DFT results

triclinic MgHgPO4 (space group P-1, No. 2) by QSGW with the vertex => bandgap Eg (QSGW + vertex) 5.46 eV, lowest direct QP bandgap (QSGW incl. vertex correction) 5.55 eV
Sr2MgMoO6 (space group P21/c) by r2SCAN+U => magnetic moment per atom 0.00 μB per atom
hexagonal HfReSi (space group P-62m, No. 189) by rev-vdW-DF2 => formation enthalpy -0.76 eV per atom
Hf3TiC2Cl4 (space group P3m1) by r2SCAN+rVV10, for the best-conducting or the mean polarisation => first plasmon energy Ep (best-conducting or mean polarisation) 22.38 eV
hexagonal NiAuSn2 (space group P63/mmc, No. 194) by r2SCAN => magnetic moment per atom 0.00 μB per atom
trigonal Li2TeCl6 (space group P-31m, No. 162) by r2SCAN+rVV10 => volume 22.0 A^3/atom
scheelite-type SrWO4 by r2SCAN => highest Γ-point phonon frequency without LO–TO splitting 933 cm⁻¹, frequency of the most intense Raman mode in the 700–1400 cm⁻¹ range 931 cm⁻¹, Raman efficiency of the most intense line between 700 and 1400 cm⁻¹ 241.8 10⁻⁹ per cm and steradian, total Raman dS/dΩ (non-LO modes, 700–1400 cm⁻¹) 287.7 10⁻⁹ per cm and steradian, area of the most intense Raman band in the 700–1400 cm⁻¹ range as a percentage of the full-spectrum area 37 % [measured: highest zone-centre phonon = 921 cm⁻¹ (room-temperature Raman scattering)]
tetragonal Tm2GaGe2 (space group P4/mbm, No. 127) by r2SCAN => density 8.92 g/cm^3, formation energy ΔEcp relative to the most competing phases 48 meV per atom, density of states at the Fermi energy 0.38 per eV per atom
SrN2 (space group I4/mmm) by anisotropic Eliashberg theory in PBEsol => anisotropic Eliashberg Tc 0.0 K
Pt3Cd (space group Pm-3m) by PBEsol => temperature coefficient of resistivity (TCR) due to electron-phonon scattering at room temperature 0.35 % per K
tetragonal Sr2NbO4 (space group I4/mmm, No. 139) by r2SCAN+rVV10 => theoretical bandgap 0.00 eV
KBaAu2 (space group Fm-3m) by PBEsol => formation enthalpy -0.41 eV per atom
LiBaHfO2N (space group Cmcm) by r2SCAN+rVV10 => theoretical direct band gap 1.60 eV
cubic Cs2CdVBr6 (space group Fm-3m, No. 225) by r2SCAN+U+rVV10 => maximum atomic magnetic moment μ_max 2.60 μB, volume magnetization μ0M 0.00 T, energy gain of the FM state over the most stable alternative spin configuration -2 meV per magnetic atom
tetragonal LaNiN (space group P42/mmc, No. 131) by PBEsol => ω_log 17.3 meV, clean-limit London penetration depth 114 nm, clean-limit coherence length 811 nm, product λ⟨ω²⟩ of EPC constant and mean square phonon frequency 248 meV²
cubic Cs2Pb2O3 (space group I213, No. 199) by HSE06 with spin-orbit coupling => αR (VBM, HSE06) 0.06 eV Å, overall uniaxial spin fraction at the conduction band minimum in HSE06 33 %, difference between the minimum direct gap and the fundamental gap (HSE06+SOC) 0.00 eV, HSE06 overall share of valence-band-edge spins along a single axis 33 %, valley splitting energy at the top of the valence band with the HSE06 hybrid functional 0.000 meV
tetragonal Li2HgO2 (space group I4/mmm, No. 139) by r2SCAN+D4 => formation enthalpy -1.50 eV per atom
Hf2PdH2 (space group I4/mmm), compare: mixture by LDA against the same mixture => LDA decomposition energy (compound minus competing-phase mixture) 19 meV per atom
cubic PtSiSb (space group P213, No. 198) by r2SCAN => formation enthalpy -0.39 eV per atom
tetragonal NaCa3Cd4 (space group P4/mmm, No. 123) by r2SCAN => magnetic moment per atom 0.00 μB per atom
L12 HfAl3 (space group Pm-3m) by phonons alone in PBEsol, at 300 K => electron mean free path λ (300 K) 11.8 nm
trigonal MgPb2H (space group P-3m1, No. 164) by r2SCAN => density 8.51 g/cm^3, E_coh per atom 2.44 eV per atom, density of states at the Fermi energy 0.333 per eV per atom
AgCuI2 (space group Pccm) by optB86b-vdW => formation enthalpy -0.13 eV per atom
tetragonal LaSbSe (space group P4/nmm, No. 129) by r2SCAN+rVV10 => volume 27.9 A^3/atom
rhombohedral Sr2AsCl (space group R-3m, No. 166) by mBJ => theoretical Eg^dir − Eg (mBJ) 0.16 eV
monoclinic Zn2(NH2)F3 (space group Pc, No. 7) by r2SCAN, of the electrons alone, at long wavelengths => optical birefringence 0.047, refr. index 1.599
B4N4H3F3 (space group R3) by r2SCAN+rVV10 => formation enthalpy -1.55 eV per atom
monoclinic AgSb2Se3Cl (space group C2/m, No. 12) by HSE06 with spin-orbit coupling => theoretical bandgap 0.66 eV
Li2MgGe (space group Fm-3m) by r2SCAN => optical transmission window width above the lowest-energy plasmon 0.71 eV, spectral width of the hyperbolic region 0.00 eV, C* value in CIELAB colour space 14, L* colour parameter 77, a* 0.00, b* color value (+ yellow, − blue) -14
YSnP2 (space group R-3m), (10-17) surface by r2SCAN => E_vac − EF 4.42 eV
cubic ordered Mg0.5Zn0.5 (space group Fd-3m, No. 227) by r2SCAN => density 4.33 g/cm^3, formation energy ΔEcp relative to the most competing phases 160 meV per atom, E_coh per atom 1.55 eV per atom, density of states at the Fermi energy 0.31 per eV per atom
Zr4C3N (space group Pm-3m) by r2SCAN => magnetic moment per atom 0.00 μB per atom